How well do first-principles methods describe MnNi (P4/mmm)?

Lattice constant a
- measured: 2.6 Å (L1_0, small primitive tetragonal cell)
- measured: 2.61 Å (diffraction)
- calculated, MS2: 2.56 Å
- calculated, revPBE: 2.589 Å
- calculated, PBEsol: 2.478 Å
- calculated, LDA: 2.438 Å
- calculated, AM05: 2.491 Å
- calculated, optB88-vdW: 2.543 Å
- calculated, vdW-DF3-opt2: 2.52 Å
- calculated, revPBE+D3: 2.516 Å
- calculated, rVV10: 2.55 Å
- calculated, revTPSS: 2.522 Å
- calculated, OFR2: 2.534 Å
- calculated, PBE: 2.555 Å
- calculated, rev-vdW-DF2: 2.526 Å
- calculated, BLYP: 2.598 Å

Lattice constant c
- measured: 3.55 Å (L1_0, small primitive tetragonal cell)
- calculated, vdW-DF2: 3.653 Å
- calculated, optB88-vdW: 3.58 Å
- calculated, PBEsol: 3.569 Å
- calculated, MS2: 3.519 Å
- calculated, revPBE+D3: 3.549 Å
- calculated, rev-vdW-DF2: 3.568 Å
- calculated, rVV10: 3.609 Å
- calculated, BEEF-vdW: 3.579 Å
- calculated, AM05: 3.549 Å
- calculated, vdW-DF-cx: 3.552 Å
- calculated, vdW-DF3-opt2: 3.566 Å
- calculated, PBE+D3: 3.56 Å
- calculated, PBE: 3.583 Å
- calculated, LDA: 3.534 Å

Volume
- measured: 11.89 Å³/atom (diffraction)
- calculated, HSE06: 12.96 Å³/atom
- calculated, PBEsol: 10.97 Å³/atom
- calculated, LDA: 10.37 Å³/atom
- calculated, MS2: 11.53 Å³/atom
- calculated, r²SCAN0: 12.89 Å³/atom
- calculated, RPBE: 12.18 Å³/atom
- calculated, HSEsol: 12.49 Å³/atom
- calculated, PBE: 11.7 Å³/atom
- calculated, LAK: 13.25 Å³/atom
- calculated, OFR2: 11.32 Å³/atom
- calculated, AM05: 11.01 Å³/atom
- calculated, PBE0: 12.94 Å³/atom
- calculated, B3LYP: 13.36 Å³/atom
- calculated, r2SCAN: 12.45 Å³/atom